Computed values

compound & symmetry & case & functional & remark & result & observed \\
\hline
MoW$_{3}$ & Fm$\bar{3}$m & under biaxial strain of +2% in the (001) plane & optB88-vdW & doubtful: the k-mesh, or the interpolation on it, may be too coarse & DOS near E$_{F}$ (about ±0.2 eV) 0.526 states/eV per atom; average band velocity magnitude at E$_{F}$ 5.204 10⁵ m/s & - \\
6H-SiC & P63mc & -0.8% biaxial strain in the (0001) plane & PBE & - & volume 10.4 A^3/atom & unstrained SiC (6-layer polytype, P63mc): volume 10.36 Å³/atom (diffraction) \\
AlAs$_{2}$In$_{2}$N & I$\bar{4}$m2 & - & PBE & - & minimum optical phonon frequency ω$_{min}$ at the Γ point (imaginary modes negative) 64.92 1/cm & - \\
AsHLi$_{4}$ & I4$_{1}$/a & ε_[001] = -2.25%, uniaxial & revPBE & - & volume 15.6 A^3/atom & - \\
Cu$_{2}$GaInO$_{4}$ & P$\bar{3}$m1 & - & MACE-MPA-0 (machine-learned potential) & - & single-crystal elastic constant C44 27.30 GPa & - \\
SnTa & P6$_{3}$/mmc & - & PBEsol & - & minimum optical phonon frequency ω$_{min}$ at the Γ point (imaginary modes negative) -53.00 1/cm & - \\
Li2NbBiO6 & R3 & -2% biaxial strain in the (0001) plane & PBEsol & - & out-of-plane strain ε$_{⊥}$ for the (0001) orientation 0.829 % & - \\
AlGa$_{4}$P$_{5}$ & Imm2 & under biaxial strain of -0.5% in the (010) plane & PET-OMat-S (machine-learned potential) & - & volume 20.7 A^3/atom & - \\